Task: estimate the DFT (r2SCAN) result for Cr5 Mo1 [No. 65].
Answer: lattice constant a 4.095 Å, lattice constant b 12.21 Å, lattice constant c 2.891 Å, density 8.178 g/cm³, mean distance to the nearest neighbour 2.442 Å and mean distance from Mo to its 8 nearest neighbours 2.530 Å

Task: estimate the vdW-DF2 result for InCrFBrCl [Pmmm] (1 + 1 superlattice).
Answer: net moment 0.8 μB/atom

Task: estimate the rVV10 result for Co4 Mg1 Zr1 [No. 216].
Answer: density of states within about 0.4 eV of the Fermi level 1.209 states/eV per atom, spin polarisation near the Fermi level -43.80 %, shear modulus (Hill average) 61.57 GPa, Young's modulus (Hill average) 162.4 GPa, elastic constant C11 214.5 GPa and elastic constant C12 117.4 GPa

Q: What does DFT (r2SCAN) give for germanium(IV) sulfide (GeS$_{2}$) [No. 122]?
A: The volume is 24 Å³/atom.
Experiment gives it a volume of 22.88 Å³/atom (diffraction).

Q: What does DFT (r2SCAN) give for Fe3 Ni1 Pd2 Pt2 [No. 129] (periodic 2/2 multilayer)?
A: The density of states within about 0.4 eV of the Fermi level is 0.626 states/eV per atom, the spin polarisation near the Fermi level is -56.61 %, the largest spin moment on one atom is 3.462 μB and the orbital moment of the most magnetic element is 0.059 μB.

Task: estimate the hybrid DFT (HSE06) result for CsCl-type ruthenium aluminide.
Answer: density of states within about 0.4 eV of the Fermi level 0.607 states/eV per atom

Q: What does hybrid DFT (HSE06) give for Ag2Au [P-3m1]?
A: The density of states within about 0.4 eV of the Fermi level is 0.226 states/eV per atom.

Q: What does WC give for Ag1 Ti3 [No. 223]?
A: The calculated band gap is 0.0 eV.